Compound & Symmetry & System & Theory & Remark & Result & observed \\
\hline
SnCl2 & - & sheet & HSE03 & - & ionization energy 7.08 eV & - \\
Tl₆Sb₅Bi & P4̄m2, no. 115 & - & PET-OMAD-S (machine-learned potential) & - & C44 20.52 GPa & - \\
KLaZr2O6 & I-42m & - & DFT (PBE) & - & computed bandgap energy 3.65 eV & - \\
ordered Ba₀.₅Sr₀.₅TiO₃ & P4/mmm, no. 123 & - & r2SCAN+D3(BJ) & - & average electron effective mass 0.62 mₑ & - \\
YLuAl2O6 & P-3m1 & +2% biaxial strain in the (0001) plane & HSE06@PBE & - & computed lowest direct bandgap 5.588 eV & - \\
PbSiP₂ & P3m1, no. 156 & at a pressure of 4 GPa & DFT-LDA & - & lowest ω_opt(Γ) (< 0 if imaginary) 42.83 1/cm & - \\
TiWC & P3m1 & - & DFT (PBEsol) & - & C13 134.0 GPa; C33 484.3 GPa; C44 103.0 GPa; Drude ħω_p (rms average over x, y and z) 1.716 eV; in-plane Drude plasma frequency 1.601 eV; c-axis Drude plasma frequency 1.924 eV & - \\
rutile HfO₂ & P4₂/mnm, no. 136 & - & CHGNet 0.3.0 (machine-learned potential) & - & G_VRH 84.34 GPa; E_Hill 223.9 GPa; C11 267.7 GPa; C12 188.8 GPa; C13 165.5 GPa; C33 381.2 GPa & HfO2 (P21/c): shear modulus = 109.2 GPa (powder, sonic resonance at room temperature), Young's modulus = 283.6 GPa (powder, sonic resonance at room temperature) \\
TiSi₂O₆ & C2, no. 5 & (001) plane strained biaxially by -1.5% & DFT (PBE) & - & volume 14.9 Å^3/atom & - \\
Ni & - & magnetic moments reversed on every other (001) plane & DFT (PBEsol) & - & density 9.450 g/cm3; mean nearest-neighbour distance 2.442 Å & Ni (fcc, Fm-3m): density = 8.8 g/cm³ (298 K) \\
RuNiAl₂ & P4/mmm, no. 123 & uniaxial strain ∥ [100]: -1.5% & revPBE & - & density of states within about 0.2 eV of the Fermi energy 0.349 states/eV per atom; average vF 5.317 10⁵ m/s & - \\
As₂Te₃ & C2/m, no. 12 & - & PBE+D3(BJ) & - & volume 27.5 Å^3/atom & volume = 28.25 Å³/atom (diffraction) \\
triphylite (LiFePO₄) & - & uniaxial strain ∥ [100]: +0.5% & BLYP & not the ground state & total magnetic moment per atom 0.57 Bohr magnetons per atom & unstrained LiFePO4 (orthorhombic olivine, Pnma): saturation moment per atom = 0.6286 μB (single crystal, in a saturating field, 5 K, pulsed-field magnetization) \\
Y₂TlGaO₆ & R3, no. 146 & - & MACE-MPA-0 (machine-learned potential) & - & heat of formation -2.48 eV per atom & - \\
Ag₅CdPb₂ & Pmm2, no. 25 & - & r2SCAN meta-GGA & - & density of states within about 0.2 eV of the Fermi energy 0.262 states/eV per atom & - \\
Sr₂H₃I & P3̄m1, no. 164 & uniaxial strain ∥ [11̄00]: -2% & DFT (PBE) & - & volume 19.9 Å^3/atom & - \\
Ag₂InScO₄ & P3̄m1, no. 164 & - & MACE-MPA-0 (machine-learned potential) & - & volume 14.9 Å^3/atom & - \\
Pb4S3Te & Cc & P1 order with 42% unlike pairs & PET-OMAD-S (machine-learned potential) & - & energy relative to the ordered C2/m structure -0.066 meV/atom & - \\
ordered Al₀.₅In₀.₅GaS₃ & R3, no. 146 & uniaxial strain ∥ [112̄0]: +1.5% & PBE+D3 & - & computed lowest direct bandgap 0.882 eV & - \\
Be₄TeO₇ & F4̄3m, no. 216 & (111) plane strained biaxially by -0.5% & DFT (PBEsol) & - & average electron effective mass 0.31 mₑ & - \\
ordered Cd₀.₇₅Hg₀.₂₅Te & Pm, no. 6 & uniaxial strain ∥ [010]: -3% & optB88-vdW & - & strain energy Es 3.480 meV/atom; longitudinal stress in uniaxial tension (+) or compression (−) -0.984 GPa & - \\
FeAlO3 & R32 & at 2 GPa & DFT (PBEsol) & - & volume 9.1 Å^3/atom & FeAlO3 (Pna21) at ambient pressure: volume = 9.82 Å³/atom (30 K, diffraction) \\
antiperovskite Sr₃PbO & - & - & WC & doubtful & aggregate compressional wave velocity VP 3.959 km s⁻¹; shear sound speed (polycrystalline) 2.426 km s⁻¹; Debye temperature derived from elastic moduli 266.1 K & - \\
BiAlO₃ & R3m, no. 160 & - & mBJ & - & orientationally averaged effective hole mass (harmonic average) 1.528 mₑ & - \\
MoNi & R-3m & - & MACE-MPA-0 (machine-learned potential) & doubtful: the cell is unstable against strain in DFT & C44 58.57 GPa; Poisson's ratio νH in the Hill approximation 0.418; aggregate compressional wave velocity VP 5.196 km s⁻¹; shear sound speed (polycrystalline) 1.950 km s⁻¹; Debye temperature derived from elastic moduli 277.3 K & - \\
WMoO6 & P4mm & +2.4% biaxial strain in the (001) plane & DFT-LDA & doubtful: the gap is so narrow that the bands may be crossed or inverted & computed lowest direct bandgap 0.098 eV & - \\
MgSnO2 & P4mm & - & PBE0@PBE & - & computed bandgap energy 3.14 eV & - \\
CoCl₂ & - & sheet, in-plane εxx = εyy = +2.4% & DFT-LDA & - & total magnetic moment per atom 1.00 Bohr magnetons per atom & - \\
InAuAlAs₃ & Cm, no. 8 & with the lattice vectors of InGaAlAs₃ & PBE+D3(BJ) & - & computed bandgap energy 0.00 eV & - \\
Si₂CGe & P4̄m2, no. 115 & (001) plane strained biaxially by +2%, remaining dimensions unchanged & PET-OMAD-S (machine-learned potential) & - & lowest ω_opt(Γ) (< 0 if imaginary) 174.4 1/cm & - \\
RbAsF₆ & R3̄, no. 148 & - & DFT (PBE) & - & density 3.055 g/cm3; mean nearest-neighbour distance 1.935 Å & - \\
ordered Hf₀.₂₅Zr₀.₅Ti₀.₂₅O₂ & P4̄2m, no. 111 & at a pressure of 2.5 GPa & DFT (PBEsol) & - & cell parameter a 5.020 Å; unit-cell edge length c 5.032 Å; density 7.030 g/cm3; mean nearest-neighbour distance 1.988 Å; minimum first-shell distance around Zr 2.077 Å; maximum first-shell bond length around zirconium 2.312 Å & - \\